NbTi$_3$P$_3$ (Pm$\bar{3}$m, cubic) was studied in DFT-r2SCAN, where its density ρ equals 4.55 g/cc, its atomization energy per atom equals 5.10 eV atom⁻¹ and its N(E$_F$) equals 0.80 per eV per atom. Within DFT-r2SCAN, the (-112) surface of In11Sb3O24 (P1) is found to have a surface formation energy of 1.15 J m⁻². Within r2SCANh, Ca$_8$Mg$_8$SbO$_{32}$As$_7$F$_8$ (C2, monoclinic) is found to have a density ρ of 3.88 g/cc and a formation energy with respect to competing phases of 18 meV atom⁻¹. Cs2AgVS4 (Fddd) was studied in DD-r2SCANH with spin-orbit coupling, where its minimum direct energy gap less the fundamental gap with the dielectric-dependent hybrid DD-r²SCANH equals 0.19 eV. InYBa$_2$Se$_5$ (Cmc2$_1$, orthorhombic) was studied in r2SCAN+rVV10, where its average volume per atom equals 29.8 Å3/atom. Measurements on InYBa2Se5 (Cmc21) find a volume of 29.37 Å³/atom (153 K, diffraction). CuCa$_2$ (Pnma, orthorhombic) was studied in optB88-vdW, where its net magnetization equals 0.00 Bohr magnetons per atom. Zn$_{11}$Ba (I4$_1$/amd, tetragonal) was studied in DFT-r2SCAN, where its formation energy per atom equals -0.19 eV atom⁻¹. Ba$_2$Sb$_3$ (P2$_1$/c, monoclinic) was studied in r2SCAN+rVV10, where its net magnetization equals 0.00 Bohr magnetons per atom. Within DFT-r2SCAN, the CuPd$_3$Sc$_4$ (110) surface (P4/mmm, tetragonal) is found to have a work function Φ of 3.58 eV. Within r2SCAN+rVV10, InCuGeSe$_4$ (I$\bar{4}$, tetragonal) is found to have a bulk elastic modulus of 40 GPa. the SiC$_6$P$_2$H$_{18}$Cl$_4$ (010) surface (P2$_1$/c, monoclinic) was studied in r2SCAN+rVV10, where its surface formation energy equals 0.14 J m⁻². Within r2SCAN, harmonic, V$_3$Ta$_2$Si$_3$ (I4cm, tetragonal) is found to have a lowest Γ-point optical phonon frequency (r2SCAN, negative if imaginary) of 120 cm⁻¹, a highest Γ-point phonon frequency without LO-TO splitting (r2SCAN) of 519 cm⁻¹, a r2SCAN frequency of the softest cell-doubling mode (imaginary shown as negative) of 91 cm⁻¹, a r2SCAN most negative phonon frequency (0 if no imaginary modes) of 0 cm⁻¹, a phonon cutoff frequency from r2SCAN of 521 cm⁻¹ and a phonon DOS centroid (r2SCAN) of 271 cm⁻¹.